DFT results

Formula & Space group & Case & Method & Remark & Result & measured \\
\hline
trigonal ZrPtSe$_3$Te & P3m1, no. 156 & - & HSE06+D3(BJ) & - & C$_{33}$ 52.80 GPa; C$_{44}$ 28.46 GPa; Hill-averaged Poisson ratio 0.216 & - \\
tetragonal Ta$_3$W$_2$Ni & P4/mmm, no. 123 & - & PBEsol & - & C$_{33}$ 364.2 GPa; C$_{44}$ 63.01 GPa; Hill-averaged Poisson ratio 0.365; longitudinal wave speed c$_L$ in a polycrystal 4.480 km s⁻¹; transverse sound velocity v$_t$ of the polycrystalline aggregate 2.065 km s⁻¹; Debye temperature from elastic wave velocities 276.1 K & - \\
calcite CaCO$_3$ & - & at 5 GPa & PBEsol & - & C$_{33}$ 100.9 GPa; C$_{44}$ 40.18 GPa; Hill-averaged Poisson ratio 0.353; longitudinal wave speed c$_L$ in a polycrystal 7.184 km s⁻¹; transverse sound velocity v$_t$ of the polycrystalline aggregate 3.422 km s⁻¹; Debye temperature from elastic wave velocities 507.5 K & CaCO3 (R-3c) at ambient pressure: longitudinal speed of sound 6.539 km/s (295 K, Voigt-Reuss-Hill average of measured elastic constants); CaCO3 (calcite, R-3c) at ambient pressure: C33 79.6 GPa (single crystal, 298 K), C44 34.1 GPa (single crystal), Poisson's ratio 0.31, transverse speed of sound 3.5 km/s, Debye temperature 494.8 K (single crystal, 298 K, from elastic constants, Hill average from single-crystal elastic constants, ultrasonic pulse) \\
SnRuBa2O6 & P4/mmm & - & r2SCAN & doubtful & C$_{33}$ 295.5 GPa; C$_{44}$ 96.73 GPa; maximum local spin moment 1.269 μ_B; Hill-averaged Poisson ratio 0.250; longitudinal wave speed c$_L$ in a polycrystal 6.445 km s⁻¹; transverse sound velocity v$_t$ of the polycrystalline aggregate 3.720 km s⁻¹ & - \\
rhombohedral InGa$_4$N$_2$As$_3$ & R3m, no. 160 & - & PBEsol & - & C$_{33}$ 181.0 GPa; C$_{44}$ 36.44 GPa; Hill-averaged Poisson ratio 0.303; estimated Vickers hardness (empirical correlation) 5.913 GPa; longitudinal wave speed c$_L$ in a polycrystal 4.920 km s⁻¹; transverse sound velocity v$_t$ of the polycrystalline aggregate 2.616 km s⁻¹ & - \\
tetragonal BaGeN$_2$ & P4/nmm, no. 129 & - & PBEsol & - & C$_{33}$ 177.1 GPa; C$_{44}$ 37.23 GPa; Hill-averaged Poisson ratio 0.367 & - \\
hexagonal Mo$_3$GaC$_2$ & P6$_3$/mmc, no. 194 & - & PBEsol & - & C$_{33}$ 359.0 GPa; C$_{44}$ 128.1 GPa; Hill-averaged Poisson ratio 0.292; longitudinal wave speed c$_L$ in a polycrystal 6.714 km s⁻¹; transverse sound velocity v$_t$ of the polycrystalline aggregate 3.639 km s⁻¹; Debye temperature from elastic wave velocities 525.8 K & - \\
SrIrAs & P63/mmc & - & HSE06 & - & C$_{33}$ 102.2 GPa; C$_{44}$ 28.23 GPa; Hill-averaged Poisson ratio 0.317; longitudinal wave speed c$_L$ in a polycrystal 4.082 km s⁻¹; transverse sound velocity v$_t$ of the polycrystalline aggregate 2.114 km s⁻¹; Debye temperature from elastic wave velocities 247.0 K & - \\
rhombohedral BaTiP$_2$ & R-3m, no. 166 & - & HSE06 & - & C$_{33}$ 157.7 GPa; C$_{44}$ 60.21 GPa; Hill-averaged Poisson ratio 0.262; longitudinal wave speed c$_L$ in a polycrystal 5.402 km s⁻¹; transverse sound velocity v$_t$ of the polycrystalline aggregate 3.067 km s⁻¹; Debye temperature from elastic wave velocities 359.7 K & - \\
trigonal In$_2$BNAs$_2$ & P3m1, no. 156 & - & HSE06 & - & C$_{33}$ 209.1 GPa; C$_{44}$ 25.60 GPa; Hill-averaged Poisson ratio 0.326; longitudinal wave speed c$_L$ in a polycrystal 4.690 km s⁻¹; transverse sound velocity v$_t$ of the polycrystalline aggregate 2.384 km s⁻¹; Debye temperature from elastic wave velocities 298.6 K & - \\
trigonal BaAl$_2$H$_2$ & P-3m1, no. 164 & - & HSEsol & - & C$_{33}$ 51.82 GPa; C$_{44}$ 45.87 GPa; Hill-averaged Poisson ratio 0.146; longitudinal wave speed c$_L$ in a polycrystal 5.253 km s⁻¹; transverse sound velocity v$_t$ of the polycrystalline aggregate 3.381 km s⁻¹; Debye temperature from elastic wave velocities 423.2 K & - \\
tetragonal LiYOS & P4/nmm, no. 129 & - & PBEsol & - & C$_{33}$ 111.9 GPa; C$_{44}$ 23.85 GPa; Hill-averaged Poisson ratio 0.276; longitudinal wave speed c$_L$ in a polycrystal 5.758 km s⁻¹; transverse sound velocity v$_t$ of the polycrystalline aggregate 3.204 km s⁻¹; Debye temperature from elastic wave velocities 428.6 K & - \\
trigonal Al$_2$TaC$_3$ & P-3m1, no. 164 & - & r2SCAN & - & C$_{33}$ 412.0 GPa; C$_{44}$ 86.43 GPa; Hill-averaged Poisson ratio 0.282; longitudinal wave speed c$_L$ in a polycrystal 7.306 km s⁻¹; transverse sound velocity v$_t$ of the polycrystalline aggregate 4.025 km s⁻¹; Debye temperature from elastic wave velocities 614.5 K & - \\
tetragonal LaCuAl$_2$Ga & I4mm, no. 107 & - & HSE06 & - & C$_{33}$ 131.3 GPa; C$_{44}$ 72.84 GPa; Hill-averaged Poisson ratio 0.216; longitudinal wave speed c$_L$ in a polycrystal 5.443 km s⁻¹; transverse sound velocity v$_t$ of the polycrystalline aggregate 3.277 km s⁻¹; Debye temperature from elastic wave velocities 401.3 K & - \\
YRu2AlSi & I4mm & - & PBEsol & - & C$_{33}$ 193.2 GPa; C$_{44}$ 25.73 GPa; directionally averaged bare plasma frequency 2.184 eV; unscreened plasma energy in the basal plane 2.512 eV; c-axis unscreened plasma energy 1.301 eV; ρ$_{0λ}$ averaged over transport directions 40.67 10⁻¹⁶ Ω m² & - \\
hexagonal Nb$_3$GaC$_2$ & P6$_3$/mmc, no. 194 & - & PBEsol & - & C$_{33}$ 355.8 GPa; C$_{44}$ 156.4 GPa; Hill-averaged Poisson ratio 0.234; longitudinal wave speed c$_L$ in a polycrystal 7.234 km s⁻¹; transverse sound velocity v$_t$ of the polycrystalline aggregate 4.264 km s⁻¹; Debye temperature from elastic wave velocities 597.1 K & - \\